Computed values

Cu2O(SeO3) (P213) by hybrid DFT (HSE06) => strongest IR peak position in HSE06 741 cm-1, HSE06 integrated intensity of the strongest infrared band 958 km/mol per formula unit, total IR intensity per unit volume (HSE06) 36.67 km/mol per Å³, fraction of the total IR intensity in the strongest line (HSE06) 29 %, ω_max(Γ) in HSE06 without LO-TO splitting 855 cm-1; vs experiment: highest zone-centre phonon = 831 cm⁻¹ (cubic P2_13, single crystal, 20 K, IR reflectance)
CuNiO2 (I41/amd, tetragonal) by hybrid DFT (HSE06) => strongest IR peak position in HSE06 410 cm-1, HSE06 integrated intensity of the strongest infrared band 1483 km/mol per formula unit, total IR intensity per unit volume (HSE06) 63.33 km/mol per Å³, fraction of the total IR intensity in the strongest line (HSE06) 62 %, ω_max(Γ) in HSE06 without LO-TO splitting 536 cm-1